Simulation summary

- Na3MgHgSbO6 [C2]: DFT (r2SCAN) volume 12.1 Å3/atom
- Be$_3$WN$_4$ [P$\bar{4}$3m, cubic]: DFT (r2SCAN) volume 8.9 Å3/atom
- AgCuO$_2$ [C2/m, monoclinic]: DFT (r2SCAN) volume 12.0 Å3/atom [observed: AgCuO2 (R-3m): volume = 12.39 Å³/atom (diffraction)]
- FeCoSi$_2$ [R3, rhombohedral]: DFT (r2SCAN) volume 10.7 Å3/atom
- elpasolite K$_2$NaAlH$_6$: r2SCAN+rVV10 volume 12.8 Å3/atom
- ScGeSb [P4/nmm]: r2SCAN+rVV10 volume 21.2 Å3/atom
- LiMgCuGa [F$\bar{4}$3m, cubic]: DFT (r2SCAN) volume 15.3 Å3/atom
- LuSc$_3$Mo$_4$C$_8$ [P3m1, trigonal]: DFT (r2SCAN) volume 11.3 Å3/atom
- HfAs [R3m, rhombohedral]: r2SCAN+rVV10 volume 19.6 Å3/atom
- Ba$_2$TbInSe$_5$ [Cmc2$_1$, orthorhombic]: r2SCAN+rVV10 volume 29.8 Å3/atom
- NaCl-type GaN: r2SCANh volume 9.3 Å3/atom [observed: GaN (P63mc): volume = 11.52 Å³/atom (diffraction)]
- ScCo$_2$B$_2$ [Fddd, orthorhombic]: DFT (r2SCAN) volume 11.0 Å3/atom
- Ta$_2$NbN$_3$ [P$\bar{6}$2m, hexagonal]: DFT (r2SCAN) volume 11.4 Å3/atom
- HfTa$_2$Te$_2$ [I4mm, tetragonal]: r2SCAN+rVV10 volume 23.0 Å3/atom
- Sc$_5$MoTcC$_7$ [Amm2, orthorhombic]: DFT-PBEsol volume 12.1 Å3/atom
- GeTe [R$\bar{3}$m, rhombohedral]: r2SCAN+rVV10 volume 28.5 Å3/atom [observed: GeTe (Fm-3m): volume = 27.16 Å³/atom (diffraction)]
- ordered Mg$_{0.5}$Cd$_{0.5}$Se$_2$ [R$\bar{3}$, rhombohedral]: r2SCAN+rVV10 volume 23.3 Å3/atom
- Na$_7$BiMg$_2$HgTeO$_{12}$ [P2, monoclinic]: DFT (r2SCAN) volume 12.0 Å3/atom
- LaZnGa2AlP4O [P3m1]: DFT-PBEsol volume 19.5 Å3/atom
- Sc$_8$O$_7$ [P$\bar{3}$m1, trigonal]: DFT (r2SCAN) volume 11.9 Å3/atom
- MgHg$_5$S$_6$ [C2, monoclinic]: hybrid DFT (HSE06) volume 25.4 Å3/atom
- FeO3Tl [Pnma]: r2SCAN+U volume 11.4 Å3/atom [observed: volume = 11.28 Å³/atom (diffraction)]
- BiZn(OH)Te$_2$·5H$_2$O [Cm, monoclinic]: optB86b-vdW volume 13.9 Å3/atom
- Na$_2$NiO$_2$ [Cmc2$_1$, orthorhombic]: r2SCAN+U volume 11.6 Å3/atom [observed: volume = 11.84 Å³/atom (diffraction)]